DFT results

With r²SCAN, we obtain for hafnium disilicide (space group P6222, no. 180) a density of 8.11 g cm⁻³, an E_hull (compound itself excluded from the hull) of 113 meV per atom, an atomisation energy per atom of 5.72 eV per atom and a total density of states (TDOS) at EF of 0.33 per eV per atom. Measurements on HfSi2 (Cmcm) find a density of 8.02 g/cm³.

With HSE06, we obtain for CdCa3O4 (space group Imm2, no. 44) a volume per atom of 16 Å3/atom.

With HSE06, we obtain for nickel tungstate (space group P21/c, no. 14) a computed E_gap of 1.7 eV. Measurements on NiWO4 (P2/c) find an optical gap of 3.0 eV (from a Tauc plot that assumes an indirect gap, at room temperature, by optical absorption, on a platelet of compacted powder).

With PBEsol, we obtain for FeB-type titanium monosilicide (space group Pnma, no. 62) a ρ(300 K) for 8 nm × 8 nm wire of 55.3 μΩ cm.

Calculations on the (10-2) surface of CeTeO5 (space group C2/c, no. 15) with r²SCAN yield a surface formation energy of 0.9 J/m^2.

With r2SCAN's bands fitted to HSE06's (with spin-orbit coupling), we obtain for BeMgGe2P4 (space group I-4, no. 82) an energy gap Eg of the band structure used, at the HSE06+SOC level of 1.90 eV.

With r²SCAN, we obtain for Sn2CaO4 (space group Imma, no. 74) a computed E_gap of 1.8 eV.

With r²SCAN, we obtain for MoNbB (space group Cmcm, no. 63) a volume per atom of 13 Å3/atom.